According to DFT-HSE06, zinc blende ZnS (F4̄3m) has a lattice thermal conductivity along the most conductive direction at 300 K from the Boltzmann transport equation with HSE06 of 35.47 W/(m·K) and a HSE06 gain in phonon thermal conductivity at 300 K on removing isotope scattering of 11.4 %.

According to DFT-r2SCAN, monoclinic MgNiSi₂ (P2₁/m) has a formation energy from the elements of -0.30 eV per atom.

At the r2SCAN+rVV10 level, 2H-LiTaS₂ (P6₃/mmc) shows a theoretical density of 6.75 g cm⁻³, a signed distance to the hull of all other phases (positive above) of -55 meV per atom and a cohesive energy E_c of 5.49 eV per atom.

At the DFT-r2SCAN level, tetragonal Sr₂ZnIrO₆ (I4/m) shows a calculated lowest direct bandgap of 0.86 eV and a calculated E_g (with SOC) of 0.58 eV.

According to r2SCAN+rVV10, rhombohedral Cs₄MgF₆ (R3̄c) has a shear elastic modulus of 15 GPa and a Young's modulus of 38 GPa.

At the DFT-r2SCAN level, trigonal Hf₃NbAl₂C₂ (P3m1) shows a net spin moment of 0.00 μ_B/atom.

According to r2SCAN+rVV10, the (0001) surface plane of ilmenite sodium antimonate has a specific surface energy of 0.47 J/m^2.

At the DFT-HSE06 level, tetragonal Be₂SnGeSb₄ (I4̄) shows a calculated VBM–CBM gap of 0.55 eV.

At the DFT-HSE06 level, rhombohedral BaGa₂Sb₂O₇ (R32) shows a formation energy from the elements of -1.91 eV per atom.

According to Boltzmann equation in r2SCAN+U, monoclinic NiVO₄ (C2/m) (remark: without scattering by electrons or spins) has a lattice thermal conductivity anisotropy κ_max/κ_min at 300 K (r2SCAN+U, BTE) of 2.18, a κ_lat along the lowest-conductivity axis (T = 300 K, BTE, r²SCAN+U) of 6.03 W/(m·K) and an isotropically averaged lattice contribution to the thermal conductivity at 300 K (DFT+U, r2SCAN functional) of 10.33 W/(m·K).

At the DFT-r2SCAN level, rhombohedral TlYS₂ (R3̄m) shows a theoretical density of 5.66 g cm⁻³, a signed distance to the hull of all other phases (positive above) of -35 meV per atom and a cohesive energy E_c of 4.76 eV per atom.

According to r2SCAN+rVV10, the (010) surface plane of monoclinic BaTh₂S₅ (P2₁/c) has a specific surface energy of 0.69 J/m^2.

At the G₀W₀@r2SCAN level, Ge2Sb2S5 (P-3m1) shows a band narrowing at E_F from r2SCAN to G0W0 of -11 %, an occupied quasiparticle bandwidth from one-shot GW on r2SCAN of 10.92 eV and a G0W0 quasiparticle weight at the Fermi level (r2SCAN starting point) of 0.721.

According to DFT-HSE06, ilmenite-type sodium niobate has a calculated VBM–CBM gap of 5.59 eV. As measured, NaNbO3 (Pbcm) has a band gap of 3.4 eV (photoconductivity).

At the DFT-r2SCAN level, trigonal V₃WAl₂C₂ (P3m1) shows a net spin moment of 0.00 μ_B/atom.

At the DFT-r2SCAN level, orthorhombic Ba₃GeO (Pnma) shows an a-axis lattice thermal conductivity at 300 K (r2SCAN, phonon BTE) of 1.06 W/(m·K), a lattice thermal conductivity along the b axis at 300 K (BTE, r2SCAN) of 1.12 W/(m·K), a lattice contribution to the c-axis thermal conductivity at 300 K from Boltzmann transport theory at the r2SCAN level of 1.15 W/(m·K), a phonon mean free path at 50% cumulative lattice thermal conductivity at 300 K (BTE, r2SCAN) of 9.2 nm, an average LTC at 300 K excluding isotope scattering, from r2SCAN Boltzmann transport calculations of 1.11 W/(m·K) and a r2SCAN BTE 4ph share of heat-carrying phonon scattering at T = 300 K of 10.8 %. In experiments on it, the thermal conductivity is 0.77 W/(m K) (polycrystal, 80.4% dense, 300 K, less the electrons' part, laser flash).

At the DFT-HSE06 level, monoclinic zinc pyroarsenate (C2/m) shows a N_v*K* for holes (HSE06) of 1.7, a smallest eigenvalue of the HSE06 hole effective mass tensor of 0.90 m_0, a HSE06 hole effective mass along the heaviest direction of 6.79 m_0, a HSE06 minimum direct VB1–VB2 splitting near the VBM of 0.47 eV, an assured hole Fermi surface complexity factor (HSE06) of 1.7 and an assured hole DOS mass m_dh calculated with the HSE06 hybrid functional of 2.22 m_0.

At the DFT-PBEsol level, hexagonal SrAgBi (P6₃/mmc) shows an average volume per atom of 29.0 Å^3/atom. As measured, it has a volume of 29.10 Å³/atom (diffraction).

At the DFT-r2SCAN level, monoclinic Cu₂ZnSiTeS₃ (Cm) shows an average volume per atom of 19.8 Å^3/atom.

At the DFT-r2SCAN level, tetragonal Ag₂CuTaTe₄ (P4̄2m) shows an average volume per atom of 31.0 Å^3/atom.

According to r2SCAN+U+rVV10, RhBr3 (Pnma) has a formation energy from the elements of -0.51 eV per atom. When RhBr3 (C2/m) is measured, the formation enthalpy is -209.3 kJ/mol, or -0.5423 eV/atom (298 K).

According to DFT-r2SCAN, orthorhombic Ba₂LaO₃ (Immm) has a ρ(300 K) for 8 nm × 8 nm wire (r2SCAN, SOC-corrected where applicable) of 51.1 μΩ-cm, a Drude momentum relaxation time of electrons at 300 K in r2SCAN, with any spin-orbit coupling correction included of 9.4 fs, a Ziman resistivity ρ_e-ph at T = 77 K (r²SCAN plus SOC correction, if any) of 4.50 μΩ-cm, a ħω_p (r²SCAN) of 3.90 eV, a d ln ρ_e-ph/dT at T = 300 K (r2SCAN, SOC-corrected where applicable) of 0.381 % per K and a resistivity anisotropy ρ_max/ρ_min (r2SCAN, with any spin-orbit correction) of 1.37.

At the r2SCAN+rVV10 level, monoclinic Cd₂Zn₂SeS₃ (C2) shows a theoretical density of 4.84 g cm⁻³, a signed distance to the hull of all other phases (positive above) of 20 meV per atom and a cohesive energy E_c of 3.09 eV per atom.

At the AMSET without the carriers' screening of phonons (r2SCAN's bands fitted to HSE06's, with spin-orbit coupling) level, B2AsP (I-42d) shows an electron mobility at 900 K (AMSET) of 547 cm²/(V s), a maximum n-type power factor at 900 K (AMSET) of 140.0 μW/(cm K²), an AMSET thermopower at n = 10¹⁹ cm⁻³ and T = 900 K of -471 uV/K, a peak dimensionless figure of merit for electron carriers at 900 K with an assumed phonon thermal conductivity κ_ph of 3.71, an AMSET electron mobility along the second-best axis at 900 K of 586 cm²/(V s) and an intrinsic electron–polar-phonon scattering rate at 900 K of 2.0 per ps.